First-principles data

tetragonal Ge1 O8 Zr3 (I-42m) / mBEEF / computed largest gap near EF 4.664 eV / computed energy gap between occupied and unoccupied states 4.664 eV
pyrochlore gadolinium stannate / DD-RSH-CAM / computed largest gap near EF 5.540 eV / computed energy gap between occupied and unoccupied states 5.540 eV / highest spin moment of any atom 6.981 μ_B [expt.: band gap = 4.9 eV (experimental value quoted from Pei et al.), ordered moment = 6 μB (pyrochlore, for Gd, 0.1 K, powder neutron diffraction)]
hexagonal Mo1 Se4 W1 (P-6m2), Mo_i^0, cell size N_atoms = 24 / DD-r2SCANH (remark: doubtful) / computed largest gap near EF 0.300 eV / total spin magnetic moment of the cell 0.500 μ_B / highest spin moment of any atom 0.136 μ_B [expt.: Mo0.5W0.5Se2 (monolayer, P63/mmc): optical gap = 1.57 eV (monolayer, 300 K, photoluminescence)]
monoclinic titanium trisulphide (TiS3) (P21/m), Ge_S (site 2 of 3), 1 out of 24 / HSE06+D3(BJ) (remark: doubtful: the moment doesn't fit the electron count, so bands are partly filled on this k-mesh) / computed largest gap near EF 0.562 eV / computed energy gap between occupied and unoccupied states 0.000 eV / total spin magnetic moment of the cell 1 μ_B / highest spin moment of any atom 0.359 μ_B [expt.: undoped TiS3 (P21/m): band gap = 1.0 eV]